As measured, unstrained Bi2S3 (Pnma) has a band gap of 1.3 eV (298 K). bismuthinite (bismuth sulfide) ((100) in-plane biaxial strain of -0.75%) was studied in r2SCAN+D3(BJ)-ATM, where its computed bandgap energy equals 1.7 eV.
Within HSEsol, MgHgSn2P4 in I-4 is found to have an electron effective mass of 0.10 mₑ.
SrAl2Te4 in I422, No. 97 ((001) in-plane biaxial strain of -0.75%) was studied in r²SCAN, where its lattice strain Δd/d_0 of the (001) planes equals 0.309 %.
Within PBEsol, ordered Mg0.2Zn0.8Se in I-4, No. 82 is found to have an ε_s of 10.
Within SCAN, Pt2AsTe in P-6m2, No. 187 is found to have an electronic DOS in a window of about ±0.2 eV centered on the Fermi energy of 0.604 states/eV per atom and a Fermi-surface average of v_F of 5.579 10⁵ m/s.
Within TM, Al2NP in Cm is found to have a mean atomic volume of 15 A^3/atom.
Within r²SCAN, ordered Si0.5Ge0.5 in Imm2, No. 44 ((001) in-plane biaxial strain of -0.8%) is found to have a lattice parameter a of 3.887 Å, a lattice parameter b of 6.723 Å, a lattice constant c of 6.822 Å, a crystal density of 3.752 g/cc, an average distance from each atom to its closest neighbor of 2.368 Å and a shortest Ge–neighbor distance in the first coordination shell of 2.376 Å.
Within PBEsol, TiAu4Ag in C2/m, No. 12 is found to have a mean Ti-site bond distance (CN = 10) of 2.825 Å.
NaBaLaI6 in P3, No. 143 was studied in r²SCAN, where its min. optical phonon freq. at Γ (imag. as negative) equals 42.62 cm^-1.
Within HSE06, FrAu3S2 in C2/m, No. 12 is found to have a computed bandgap energy of 2.6 eV.
Experimentally, PdGe (Pnma) at ambient pressure has a volume of 15.75 Å³/atom (diffraction). palladium monogermanide in P213, No. 198 (pressure: 10 GPa) was studied in vdW-DF3-opt2, where its mean atomic volume equals 15 A^3/atom.
ordered Na0.5Li1.5Te in P-4m2, No. 115 was studied in HSE06+BSE, where its 589 nm refractive index with excitonic contributions included equals 2.611.
ZnZrF6 in R-3 was studied in r²SCAN, where its ε_s equals 7.
Within r2SCAN+rVV10, CuNbAl2 in P4/mmm is found to have an electronic DOS in a window of about ±0.2 eV centered on the Fermi energy of 0.258 states/eV per atom, a Fermi-surface average of v_F of 6.078 10⁵ m/s, a direction-averaged ω_p of 4.784 eV, a basal-plane Drude plasma energy ħω_p of 4.756 eV, a c-axis Drude plasma frequency of 4.840 eV and a direction-averaged ρλ of 17.03 10⁻¹⁶ Ω m².
Within r2SCAN+D4, Sr2BeN2 in I4/mmm, No. 139 is found to have a min. optical phonon freq. at Γ (imag. as negative) of 109.8 cm^-1, a mean high-frequency relative permittivity of 5.032 and a n_∞ (orientational average) of 2.243.
Within HSE06, La3MgN in P4/mmm, No. 123 is found to have an electronic DOS in a window of about ±0.2 eV centered on the Fermi energy of 0.859 states/eV per atom.
Within HSE06+D3(BJ), Pd3TeS3Se2 in Cm, No. 8 is found to have a computed bandgap energy of 0.0 eV.
Within PBEsol, Hf2N2O in C2/m, No. 12 is found to have an E_f of -2.2 eV per atom.
thallium fluoride in P4/nmm, No. 129 (pressure: 1 GPa) was studied in vdW-DF3-opt2, where its min. optical phonon freq. at Γ (imag. as negative) equals 39.30 cm^-1.
Ag5Pd in R32 was studied in SevenNet-l3i5 (machine-learned potential), where its min. optical phonon freq. at Γ (imag. as negative) equals 70.51 cm^-1.
Within PET-OMat-S (machine-learned potential), WCo5 in P-62m, No. 189 is found to have a mean atomic volume of 11 A^3/atom.
Within HSE06+D3(BJ), ordered HgTe0.25Se0.75 in Pm, No. 6 (remark: doubtful) is found to have a directional harmonic mean hole mass ⟨1/m_h*⟩⁻¹ of 0.197 mₑ.
Within PBEsol+SOC, ScCu4Zn in F-43m is found to have an electronic DOS in a window of about ±0.2 eV centered on the Fermi energy of 0.503 states/eV per atom.
Within HSEsol, Sc6YGaO12 in R-3, No. 148 is found to have a mean atomic volume of 12 A^3/atom.